Computed values

| compound | space group | case | functional | remark | average volume per atom [A^3/atom] | measured |
|---|---|---|---|---|---|---|
| Ba$_{2}$CoAl | R3m, No. 160 | - | PET-OMat-S (machine-learned potential) | - | 37 | - |
| InGa$_{2}$AlAs$_{4}$ | Amm2, No. 38 | - | DFT-r2SCAN | - | 24 | - |
| Ba$_{3}$SrTaNbO$_{9}$ | P3m1, No. 156 | - | r2SCAN+D3(BJ)-ATM | - | 15 | - |
| NbSi$_{2}$C$_{3}$ | P3m1, No. 156 | - | vdW-DF | - | 12 | - |
| calcite-type GaBO$_{3}$ | R$\bar{3}$c, No. 167 | - | DFT-r2SCAN | - | 9 | volume 8.53 Å³/atom (100 K, diffraction) |
| FrBiBr$_{6}$ | R$\bar{3}$, No. 148 | +1.5% biaxial strain in the (11-20) plane | r2SCAN+rVV10 | - | 36 | - |
| Sb | C2/m, No. 12 | - | DFT (LDA) | - | 29 | Sb (R-3m): volume 30.20 Å³/atom (diffraction) |
| AuBO2 | Cc | - | MACE-MPA-0 (machine-learned potential) | - | 16 | - |
| Ag$_{5}$Sn | C2, No. 5 | - | DFT-HSE06 | - | 19 | - |
| Mg$_{2}$Y$_{2}$LuIn | P$\bar{3}$m1, No. 164 | -1.5% biaxial strain in the (0001) plane | OFR2 | - | 25 | - |
| LiGaSeS | I212121 | +1.5% biaxial strain in the (001) plane | DFT-r2SCAN | - | 22 | - |
| Ca$_{2}$CdTeO$_{6}$ | R3, No. 146 | - | r2SCAN+D4 | - | 13 | - |
| HfMoTi$_{2}$Si$_{4}$ | Pm, No. 6 | - | DFT-r2SCAN | - | 15 | - |
| Al$_{2}$PSb | R3m, No. 160 | +1.2% biaxial strain in the (0001) plane | DFT-PBEsol | - | 25 | - |
| PtZn$_{2}$Al | P4/mmm, No. 123 | - | HISS | - | 14 | - |
| LaIrZn | P$\bar{6}$m2, No. 187 | +0.8% uniaxial strain along [1-100] | DFT-r2SCAN | - | 22 | - |
| Mo$_{3}$Co | Pm$\bar{3}$n, No. 223 | - | MACE-MPA-0 (machine-learned potential) | - | 15 | - |
| MgHfPd$_{2}$ | Fm$\bar{3}$m, No. 225 | +3% biaxial strain in the (111) plane | PET-OMat-S (machine-learned potential) | - | 18 | - |
| ScNi$_{4}$Pb | Cmmm, No. 65 | - | optB86b-vdW | - | 15 | - |
| Ga$_{5}$P$_{4}$Sb | Cm, No. 8 | - | GFN1-xTB (tight binding) | - | 24 | - |
| ScInAl$_{2}$N$_{4}$ | R$\bar{3}$m, No. 166 | at 5 GPa | PET-OMat-S+D3(BJ) (machine-learned potential) | - | 10 | - |
| LaCo$_{2}$NiC | P4/mmm, No. 123 | - | DFT-PBEsol | - | 12 | - |
| Ca3Ag2 | P-3m1 | - | DFT-PBEsol | - | 29 | - |
| CsLuO$_{2}$ | P6$_{3}$/mmc, No. 194 | - | r2SCAN+D3(BJ)-ATM | - | 18 | - |
| TiVTa$_{2}$O$_{8}$ | Imm2, No. 44 | - | MACE-MPA-0 (machine-learned potential) | - | 12 | - |
| Ba$_{3}$SrCa$_{2}$S$_{6}$ | Cm, No. 8 | - | r2SCAN+D4+SOC | - | 28 | - |
| ZrTaAl | Imma, No. 74 | - | DFT-r2SCAN | - | 19 | - |
| Rb$_{2}$SO$_{2}$F$_{4}$ | I4/mmm, No. 139 | - | r2SCAN+D3(BJ) | - | 16 | - |
| La$_{2}$NBi | P4/nmm, No. 129 | - | DFT-r2SCAN | - | 28 | - |
| Ti$_{2}$ZnN | P6$_{3}$/mmc, No. 194 | +1.2% uniaxial strain along [1-100] | r2SCAN+rVV10 | - | 13 | - |
| ZnZrRh | P4/nmm, No. 129 | - | DFT (LDA) | - | 16 | - |
| SrMgAl$_{4}$ | P6/mmm, No. 191 | +1% uniaxial strain along [11-20] | DFT-r2SCAN | doubtful: the k-mesh, or the interpolation on it, may be too coarse | 22 | - |